First-principles data

chalcopyrite AgAlS2 in I-42d
functional: DFT (r2SCAN)
⟨ε_∞⟩: 5.263
isotropically averaged refractive index n(λ → ∞): 2.294
n_e − n_o: -0.076
experiment: refractive index = 2.3 (chalcopyrite)

Cr4N in Cmmm, at 2.5 GPa
functional: WC
DOS near E_F (about ±0.2 eV): 1.045 states/eV per atom

Mg2BaN2 in P-3m1
functional: hybrid DFT (HSE06)
remark: without LO-TO splitting
highest-frequency Γ mode without LO–TO splitting: 507 cm^-1

Ga2In3P2As3 in C2
functional: WC
remark: doubtful: the gap is so narrow that the bands may be inverted
hole effective mass (harmonic mean over directions): 0.059 m₀

NbTe2Br2 in P-1, (001) biaxial strain, ε_∥ = +4.5%, ε_⊥ = 0
functional: PET-OMat-S+D3(BJ) (machine-learned potential)
wavenumber of the lowest-lying optical phonon at the Brillouin zone centre (negative if imaginary): 50.44 cm^-1

Al3NP2 in P3m1
functional: optB88-vdW
enthalpy of formation: -0.81 eV/atom

Mg2CaSb2O8 in P-3
functional: DFT (r2SCAN)
enthalpy of formation: -2.13 eV/atom

ZnPtIrTa in I-4m2
functional: vdW-DF
DOS near E_F (about ±0.2 eV): 0.351 states/eV per atom
mean magnitude of the group velocity on the Fermi surface: 2.739 10⁵ m/s

Al3PAs2 in I-4m2, 3 GPa
functional: DFT (PBEsol)
remark: without LO-TO splitting
highest-frequency Γ mode without LO–TO splitting: 439 cm^-1

AuIn4Sb5 in Imm2
functional: DFT (PBEsol)
cell volume per atom: 33.4 Å³ per atom

InAg2Cu2 in Cm
functional: PET-OMAD-S (machine-learned potential)
remark: doubtful: it relaxed to a cell whose proportions differ from the given one's by over 8%
cell volume per atom: 15.4 Å³ per atom

In2GeS in I-42d
functional: PET-MAD-S 1.6 (machine-learned potential)
elastic tensor component C44: 26.91 GPa
polycrystalline Poisson's ratio ν (Hill average): 0.345

Mo5Sc in Cmmm
functional: PET-OMAD-S (machine-learned potential)
K_0: 203 GPa

CoCa2O3 in P-3m1
functional: rigid-ion Morse (force field)
Voigt–Reuss–Hill shear modulus: 58.65 GPa
isotropic Young's modulus in the Voigt–Reuss–Hill (VRH) scheme: 152.5 GPa
elastic tensor component C11: 183.7 GPa
elastic tensor component C12: 99.60 GPa
elastic tensor component C13: 90.15 GPa
elastic tensor component C33: 219.5 GPa

La3GeS2 in P-3m1
functional: DFT (r2SCAN)
intrinsic resistivity at 300 K: 50.3 μΩ-cm

PtCu in Pmmn
functional: DFT (LDA)
DOS near E_F (about ±0.2 eV): 0.843 states/eV per atom
mean magnitude of the group velocity on the Fermi surface: 3.580 10⁵ m/s

Ga2In2BSb5 in I-4m2
functional: MACE-MPA-0 (machine-learned potential)
remark: without LO-TO splitting
highest-frequency Γ mode without LO–TO splitting: 373 cm^-1

tungsten telluride (WTe2) in R3m
functional: r²SCAN+rVV10
theoretical E_g: 1.06 eV
experiment: WTe2 (1T' monolayer, Pmn21): band gap = 0.06 eV (monolayer, film, ARPES)

Sn2ScLiO6 in R3, under uniaxial strain of +2.4% in the [0001] direction
functional: DFT (PBEsol)
energy relative to the unstrained structure: 3.648 meV per atom
σ (uniaxial, tension positive): 4.283 GPa

zirconium oxide (ZrO2) in P4_2/nmc
functional: hybrid DFT (HSE06)
theoretical minimum direct energy gap: 5.818 eV
experiment: ZrO2 (tetragonal, P42/nmc): smallest direct gap = 5.87 eV (film, nanostructure, 5 nm layers in Al2O3 nanolaminate, Al2O3 absorption subtracted, optical transmission and reflection)

NaAg2BiBr6 in R3
functional: DFT (r2SCAN)
cell length a: 7.269 Å
lattice parameter c: 19.78 Å
density ρ: 5.101 g/cc
mean nearest-neighbour (NN) spacing: 2.835 Å
mean nearest-neighbour (NN) distance of bromine for a coordination number of 4: 2.916 Å

palladium monoselenide (PdSe) in P4_2/mmc, 6 GPa
functional: DFT (PBEsol)
ρλ perpendicular to the c-axis: 67.99 10⁻¹⁶ Ω m²
c-axis resistivity–mean free path product: 34.91 10⁻¹⁶ Ω m²

In4TeSe2S in Cm
functional: r²SCAN+D3(BJ)
cell volume per atom: 30.5 Å³ per atom

CoNi2Mn in R-3m
functional: DFT (PBEsol)
enthalpy of formation: 0.05 eV/atom